DFT (r2SCAN) run on BaCr₂SnS₅ (space group P-1) finished: cell volume per atom = 24.6 Å³ per atom
DFT (r2SCAN) run on Au₅Ge₃F (space group P1) finished: cell volume per atom = 18.9 Å³ per atom
DFT (r2SCAN) run on Sc6MnNi (space group R3m) finished: cell volume per atom = 21.6 Å³ per atom
DFT (r2SCAN) run on ordered Sc₀.₂Ga₀.₈N (space group R3m) finished: cell volume per atom = 11.6 Å³ per atom
r²SCAN+rVV10 run on Hf₄S₅ (space group Pmn2₁) finished: cell volume per atom = 18.4 Å³ per atom
r²SCAN+rVV10 run on Cu4Pd5Te8 (space group R3m), no spin finished: cell volume per atom = 21.3 Å³ per atom
rev-vdW-DF2 run on LiTiSCl₃ (space group P-3) finished: cell volume per atom = 20.3 Å³ per atom
r²SCAN+rVV10 run on LaGeO₂(PO₄) (space group P2/c) finished: cell volume per atom = 12.1 Å³ per atom
DFT (r2SCAN) run on Ba2Ir2S5 (space group Pca21) finished: cell volume per atom = 22.9 Å³ per atom
DFT (r2SCAN) run on BaSiF₆ (space group F-43m) finished: cell volume per atom = 15.8 Å³ per atom [lab value: BaSiF6 (R-3m): volume = 13.08 Å³/atom (diffraction)]
hybrid DFT (HSE06) run on LaInO₃ (space group P6₃/mmc) finished: cell volume per atom = 15.6 Å³ per atom [lab value: LaInO3 (Pnma): volume = 13.97 Å³/atom (295 K, diffraction)]
DFT (r2SCAN) run on SrLaAl (space group Cmcm) finished: cell volume per atom = 38.9 Å³ per atom
DFT (r2SCAN) run on ZnGeC (space group P1) finished: cell volume per atom = 16.5 Å³ per atom
DFT (r2SCAN) run on Al₃MoSi₂O₁₀ (space group Pm) finished: cell volume per atom = 11.0 Å³ per atom
hybrid DFT (HSE06) run on Sc₂MoO₅ (space group P2₁/c) finished: cell volume per atom = 11.2 Å³ per atom
DFT (r2SCAN) run on Li₆O₂(O₂) (space group P3m1) finished: cell volume per atom = 8.3 Å³ per atom
r²SCAN+rVV10 run on Si₃As₂S₃ (space group P1) finished: cell volume per atom = 23.5 Å³ per atom
r²SCAN+rVV10 run on TbInS3 (space group Cmcm), no spin finished: cell volume per atom = 21.1 Å³ per atom
DFT (r2SCAN) run on CsCl-type IrGa (space group Pm-3m) finished: cell volume per atom = 13.9 Å³ per atom [lab value: volume = 13.55 Å³/atom (diffraction)]
DFT (r2SCAN) run on ZrCo₂Ag (space group P4/nmm) finished: cell volume per atom = 15.2 Å³ per atom
DFT (r2SCAN) run on CoPd₅Ge₂Si (space group Amm2) finished: cell volume per atom = 14.4 Å³ per atom
DFT (r2SCAN) run on Sr₅VSb₄ (space group P-1) finished: cell volume per atom = 35.8 Å³ per atom
DFT (r2SCAN) run on Sc₄Mg₃Ag₃ (space group Cmmm) finished: cell volume per atom = 20.8 Å³ per atom
r²SCAN+rVV10 run on Ga2O2(SeO3) (space group P21/c) finished: cell volume per atom = 13.6 Å³ per atom